Simulation summary

Experimentally, TiO2 (I41/amd) has a volume of 11.35 Å³/atom (298 K, diffraction). At the HSE level, anatase TiO2 shows a cell volume per atom of 11.3 Å³ per atom.
According to r²SCAN, Cu2CdGeSe2Te2 (Fmm2, no. 42) has a cell volume per atom of 25.8 Å³ per atom.
According to MACE-MPA-0 (machine-learned potential), HfTi2VN4 (Cm, no. 8) has a cell volume per atom of 9.9 Å³ per atom.
At the HSE level, Hg3S2Se (P63mc, no. 186) (+3% (0001) biaxial strain) shows a cell volume per atom of 28.2 Å³ per atom.
At the r2SCAN+D3(BJ) level, AlBr2I (C2/m) shows a cell volume per atom of 29.8 Å³ per atom.
According to r²SCAN, Co2PtGeSi2 (P4/mmm, no. 123) has a cell volume per atom of 12.4 Å³ per atom.
As measured, unstrained WO3 (P21/c) has a volume of 13.22 Å³/atom (diffraction). According to HSE, WO3 (Pbcn) (+1.2% uniaxial strain along [001]) has a cell volume per atom of 13.8 Å³ per atom.
According to r2SCAN+rVV10, Sn2TiTe2Se4 (C2/m) (-2% biaxial strain in the (001) plane) has a cell volume per atom of 27.1 Å³ per atom.
According to rVV10, MnPd3Ni4 (I4/mmm, no. 139) has a cell volume per atom of 13.2 Å³ per atom.
At the GGA-PBEsol level, InYAl2N4 (P3m1, no. 156) (+1.5% (0001) biaxial strain) shows a cell volume per atom of 13.7 Å³ per atom.
According to GGA-PBEsol, NaAgTe (Cmme, no. 67) has a cell volume per atom of 30.6 Å³ per atom.
As measured, unstrained WC (P-6m2) has a volume of 10.38 Å³/atom (300 K, diffraction). At the HSE level, hexagonal WC (P-6m2) (-1.5% biaxial strain in the (11-20) plane) shows a cell volume per atom of 10.1 Å³ per atom.
According to GGA-PBEsol, Mg4PdZn2 (R-3m, no. 166) has a cell volume per atom of 18.2 Å³ per atom.
According to PET-OMat-S (machine-learned potential), Mg3Hg5S7Se (P3m1, no. 156) has a cell volume per atom of 25.9 Å³ per atom.
At the MS-B86bl level, SrMoPO2 (P4/mmm, no. 123) (P = 12 GPa) shows a cell volume per atom of 14.8 Å³ per atom.
At the HSE06+D3 level, InGaSSe (R3m, no. 160) (+1.6% (0001) biaxial strain) shows a cell volume per atom of 26.5 Å³ per atom.
According to GGA-PBEsol, CaIrGaSn (Cmc21, no. 36) (P = 0.5 GPa) has a cell volume per atom of 20.0 Å³ per atom.
According to GGA-PBEsol, Zn4SSeTe2 (C2/m, no. 12) has a cell volume per atom of 19.7 Å³ per atom.
Measurements on PuSn3 (Pm-3m) find a volume of 24.81 Å³/atom (diffraction). According to r²SCAN, PuSn3 (Pm-3m) (remark: not the ground state) has a cell volume per atom of 25.5 Å³ per atom.
According to r²SCAN, YNi2B2 (Fddd, no. 70) (-1% uniaxial strain parallel to [001]) has a cell volume per atom of 12.2 Å³ per atom.
At the HSE level, Ba3La6CoIr2 (P-31m, no. 162) shows a cell volume per atom of 39.8 Å³ per atom.
At the PET-OMAD-S (machine-learned potential) level, CuBiO2 (P21/m, no. 11) (-0.75% (001) biaxial strain) shows a cell volume per atom of 15.8 Å³ per atom.
At the mBEEF level, Fe5Pb (P-3m1) (spins ferromagnetic) shows a cell volume per atom of 13.6 Å³ per atom.
According to SevenNet-0 (machine-learned potential), HfSc2Ga4 (Immm, no. 71) has a cell volume per atom of 18.9 Å³ per atom.